Simulation summary

Formula & Symmetry & Case & Theory & Remark & Result & experimental value \\
\hline
Ca₂CoO₃ & P3̄m1 & on the lattice of Ca2MnO3 & DFT (r2SCAN) & doubtful: the run may have ended in a false, metastable or unconverged electronic or spin state & lowest optical phonon frequency at Γ (imaginary shown as negative) 113.4 1/cm & - \\
SrMgAl₂Ge₂ & P3̄m1 & - & DFT (r2SCAN) & - & ρλ figure of merit for c-axis transport 54.74 10⁻¹⁶ Ω m² & - \\
ordered Ba₀.₅Ca₀.₅ZnIn & P3̄m1 & - & DFT (r2SCAN) & - & V/N 27 A^3/atom & - \\
BaPdAlSi2 & I4mm & - & DFT (PBEsol) & - & ΔEf -0.5 eV per atom & - \\
KTaO3 & Pm-3m & -0.75% biaxial strain in the (110) plane & DD-r²SCANH & - & calculated min. direct gap 4.638 eV & unstrained KTaO3 (Pm-3m): smallest direct gap = 4.35 eV (single crystal, spectroscopic ellipsometry) \\
elpasolite Cs₂NaInCl₆ & - & on the lattice of Cs2AgInCl6 & PET-OMAD-S (machine-learned potential) & without LO-TO splitting & highest phonon wavenumber at q = 0 (without LO–TO splitting) 294 1/cm & unstrained Cs2NaInCl6 (Fm-3m): highest zone-centre phonon = 292 cm⁻¹ (powder, Raman spectroscopy) \\
SrCdS₂O₈ & P3̄m1 & - & PBEsol+D3(BJ) & - & calculated electronic band gap 4.1 eV & - \\
WGeSi & Fdd2 & - & hybrid DFT (HSE06) & - & ΔEf 0.0 eV per atom & - \\
ordered HfSn₀.₅Ge₀.₅O₄ & C222 & - & DD-PBE0 & - & calculated electronic band gap 5.6 eV & - \\
211 MAX phase V₂AlC & - & -1.5% biaxial strain in the (11-20) plane & DFT (r2SCAN) & - & lowest optical phonon frequency at Γ (imaginary shown as negative) 116.8 1/cm & - \\
ordered MgSn₀.₅Ge₀.₅O₃ & R3 & - & rigid-ion Morse (force field) & - & bulk modulus K 165 GPa & - \\
Ti₃RuCoCu & P4mm & - & PET-OMat-S (machine-learned potential) & - & V/N 14 A^3/atom & - \\
In₇Pb₂ & P3̄1m & - & DFT (r2SCAN) & - & V/N 28 A^3/atom & - \\
VCo₃Al₂ & P4/mmm & - & DFT (r2SCAN) & - & magnetic moment per atom 0.4 μ_B/atom & - \\
ordered AlP₀.₅As₀.₅ & P4̄m2 & +2.4% uniaxial strain along [001] & DFT (LDA) & - & V/N 21 A^3/atom & - \\
In4Al3As2Sb5 & R3m & +3% uniaxial strain along [0001] & MACE-MPA-0 (machine-learned potential) & without LO-TO splitting & highest phonon wavenumber at q = 0 (without LO–TO splitting) 298 1/cm & - \\
HfPtNiZn & F-43m & +2% biaxial strain in the (111) plane & hybrid DFT (HSE06) & - & V/N 16 A^3/atom & - \\
monoclinic NO₂ & - & at 6 GPa & HSE06+D3 & without LO-TO splitting & highest phonon wavenumber at q = 0 (without LO–TO splitting) 1958 1/cm & NO2 (Im-3) at ambient pressure: highest zone-centre phonon = 1724 cm⁻¹ (Raman) \\
Ba₂LaRuO₆ & P1̄ & +1% biaxial strain in the (100) plane & DFT (PBEsol) & not the ground state & magnetic moment per atom 0.3 μ_B/atom & - \\
Zr₂Sn₃S₄Se₆ & P3m1 & - & rVV10 & - & single-crystal elastic constant C13 15.30 GPa; single-crystal elastic constant C33 36.49 GPa; single-crystal elastic constant C44 8.80 GPa; ν_VRH 0.268 & - \\
In₂Ga₄N₄SbAs & C2 & - & DFT (PBEsol) & doubtful: the cell and its end members may not have kept one structure & energy of mixing ΔE_mix (reference states: InGa₂N₂As and InGa₂N₂Sb, both in space group Imm2) 11.97 meV per atom & - \\
ordered Sc₀.₅Ga₀.₂₅Al₀.₂₅N & C2/m & at 2 GPa & DFT (PBEsol) & - & calculated min. direct gap 1.593 eV & - \\
Fe2CoMn3 & P2/m & - & PET-OMat-S (machine-learned potential) & not the ground state & bulk modulus K 116 GPa & - \\
ordered Ca₂SnTe₃.₅Se₀.₅ & Pm & - & DFT (PBEsol) & - & lowest optical phonon frequency at Γ (imaginary shown as negative) 23.51 1/cm & - \\